Computed values

* magnesia (space group Fm-3m, No. 225), under biaxial strain of +2.4% in the (001) plane, other dimensions fixed: GGA-PBEsol theoretical electronic band gap 4.17 eV [expt.: unstrained MgO (rock-salt, Fm-3m): band gap = 7.8 eV (approximate)]
* dolomite-type SrB<sub>2</sub>SnO<sub>6</sub>: PET-OMAD-S (machine-learned potential) mean atomic volume 11.9 A^3/atom [expt.: volume = 11.82 Å³/atom (diffraction)]
* In<sub>2</sub>BP<sub>3</sub> (space group I-4m2, No. 119): GGA-PBE elastic constant C<sub>33</sub> 147.3 GPa, elastic constant C<sub>44</sub> 47.31 GPa, polycrystalline Poisson's ratio ν (Hill average) 0.283, theoretical Vickers hardness (H<sub>v</sub>, empirical model) 6.047 GPa, v<sub>L</sub> (polycrystal) 5.449 km s⁻¹, v<sub>t</sub> (polycrystal) 2.998 km s⁻¹
* argutite (germanium oxide): GGA-PBE (remark: without LO-TO splitting) maximum zone-center phonon frequency (no LO-TO splitting) 779 cm-1 [expt.: highest zone-centre phonon = 873 cm⁻¹ (rutile-type, 300 K, micro-Raman spectroscopy)]
* zinc silicon nitride (space group R-3m, No. 166), biaxially strained by -0.8% in the (0001) plane: LDA electron effective mass 0.44 m_0
* TiC (space group Fm-3m), on the lattice of ZrC: r²SCAN bulk modulus B 75 GPa [expt.: unstrained TiC (NaCl structure, Fm-3m): bulk modulus = 242.2 GPa (from elastic constants)]
* cristobalite-like boron orthophosphate, under biaxial strain of +1.5% in the (110) plane, other dimensions fixed: HSE06@PBE theoretical minimum direct band gap 9.553 eV
* zinc-blende cadmium(II) telluride (space group F-43m, No. 216), under an applied pressure of 4 GPa: GGA-PBEsol mean atomic volume 31.6 A^3/atom [expt.: CdTe (F-43m) at ambient pressure: volume = 34.01 Å³/atom (diffraction)]
* cubic cadmium(II) sulfide (space group F-43m, No. 216), biaxially strained by +3% in the (001) plane: GGA-PBE E(ε) − E(0) 6.523 meV/atom, mean biaxial stress (tension positive) 1.338 GPa
* TiMoZrC (space group P6<sub>3</sub>mc, No. 186): GGA-PBEsol mean atomic volume 14.9 A^3/atom
* antifluorite dimagnesium silicide, biaxially strained by -2.4% in the (001) plane: GGA-PBEsol mean atomic volume 20.3 A^3/atom [expt.: unstrained Mg2Si (Fm-3m): volume = 21.34 Å³/atom (diffraction)]
* IrPt (space group P-6m2): GGA-PBEsol c-axis resistivity due to electron-phonon scattering at room temperature 17.34 μΩ-cm, e-ph coupling constant 0.671, conduction-electron mean free path at room temperature 2.972 nm